Simulation summary

Task: estimate the PET-OMat-S (machine-learned potential) result for BaFe2P2 (space group I4/mmm) (-3% biaxial strain in the (100) plane).
Answer: volume 17 Å3/atom
Measurements on unstrained BaFe2P2 (I4/mmm) find a volume of 18.35 Å³/atom (diffraction).

Q: What does rigid-ion Morse (force field) give for β-Li2TiO3 (space group C2/c)?
A: The volume is 9 Å3/atom.
When Li2TiO3 (C2/c) is measured, the volume is 8.86 Å³/atom (diffraction).

Q: What does optB88-vdW give for trigonal PtSTe (space group P3m1, #156) (under 1 GPa pressure)?
A: The density of states within about 0.2 eV of the Fermi energy is 0.262 states/eV per atom and the ⟨vF⟩ is 4.627 10⁵ m/s.

Q: What does r²SCAN give for tetragonal NaKCl2 (space group P4/mmm, #123)?
A: The volume is 27 Å3/atom.

Q: What does GGA-PBE give for rhombohedral InScN2 (space group R3m, #160)?
A: The ρ_calc is 5.080 g/cm^3, the nearest-neighbor distance averaged over all atoms is 2.135 Å, the unit cell dimension a is 3.524 Å, the c-axis lattice parameter is 34.25 Å and the average distance from the Sc site to its 4 nearest neighbors is 2.127 Å.

Task: estimate the revPBE result for In4Al2N5P (space group P3m1) (on the lattice of Ga4Al2N5P).
Answer: density of states within about 0.4 eV of the Fermi energy 0.035 states/eV per atom

Task: estimate the LDA result for monoclinic Ca2Mg4PBi3 (space group Cm, #8).
Answer: theoretical band-gap energy 0.6 eV

Q: What does GGA-PBEsol give for tetragonal CaSi2 (space group I4_1/amd, #141)?
A: The enthalpy of formation is -0.4 eV/atom.
Experiment gives CaSi2 (6-layer polytype, R-3m) a formation enthalpy of -113.4 kJ/mol (powder, 298 K, Knudsen effusion mass spectrometry and microbalance).

Task: estimate the WC result for rhombohedral CdHgZn3S5 (space group R3m, #160) ((0001) in-plane biaxial strain of +1.6%).
Answer: conduction-band effective mass 0.12 m_e

Q: What does PET-OMAD-S (machine-learned potential) give for W3MoO12 (space group P4) (-1% biaxial strain in the (001) plane) (remark: without LO-TO splitting)?
A: The highest-frequency Γ mode without LO–TO splitting is 1044 1/cm.

Task: estimate the GGA-PBEsol result for Si3CGe2 (space group Imm2) (+4.5% biaxial strain in the (001) plane).
Answer: largest C–ligand distance in the first coordination shell 2.108 Å and relative change in the (001) interplanar spacing -3.941 %

Task: estimate the GGA-PBEsol result for monoclinic In2Al3As4Sb (space group Cm, #8) (lattice fixed to that of Ga2Al3As4Sb).
Answer: theoretical band-gap energy 0.7 eV